DFT results

According to DFT (PBE), Li2TaNbO6 (R3) has an average volume per atom of 10.8 Å³ per atom.
At the optB86b-vdW level, Mg2SnO4 (P-3m1) shows a computed band gap Eg of 2.10 eV.
According to DFT (r2SCAN), a sheet of ClCrP (uniaxial strain εyy = +3%, y in-plane and ⊥ shortest lattice vector) (remark: doubtful) has an electron affinity (EA) of 5.41 eV.
According to DFT (PBE), CuCr4AlTe8 (F-43m) has a unit-cell parameter a of 11.38 angstrom, a density ρ of 5.953 g/cm³, an average distance from each atom to its closest neighbor of 2.664 angstrom, a d_min(Cu–first shell) of 2.624 angstrom and a d_max from Cu to its first coordination shell of 2.624 angstrom.
According to HSE03, Ga2NP (P-6m2) has a computed band gap Eg of 0.00 eV.
According to SCAN, Pb3Sr (Pm-3m) (biaxial ε∥ = +2%, (111) plane) has an average volume per atom of 31.8 Å³ per atom. Experiment gives unstrained Pb3Sr (P4/mmm) a volume of 30.84 Å³/atom (diffraction).
According to DFT (PBEsol), KLiTa2O6 (R32) has a formation energy of -2.68 eV/atom.
At the DFT (PBEsol) level, B2 thallium bromide shows a modulus of rigidity (Hill average) of 11.18 GPa, a modulus of elasticity (Hill average) of 29.53 GPa, an elastic tensor component C11 of 43.89 GPa, an elastic tensor component C12 of 19.28 GPa and an elastic tensor component C44 of 10.48 GPa. In experiments on it, the shear modulus is 8.7 GPa, the Young's modulus is 24 GPa, the C11 is 37.8 GPa (cubic, single crystal, 293 K), the C12 is 14.8 GPa (cubic, single crystal, 298 K) and the C44 is 7.57 GPa (cubic, single crystal, 298 K).